We ran RPA@r²SCAN on K2SeI4 (#139) and found that its E_form is -1.08 eV atom⁻¹.
In experiments on Li2Ga (Cmcm), the volume is 15.83 Å³/atom (diffraction). We ran HSE on Li2Ga (#63) and found that its average volume per atom is 15.4 Å³ per atom.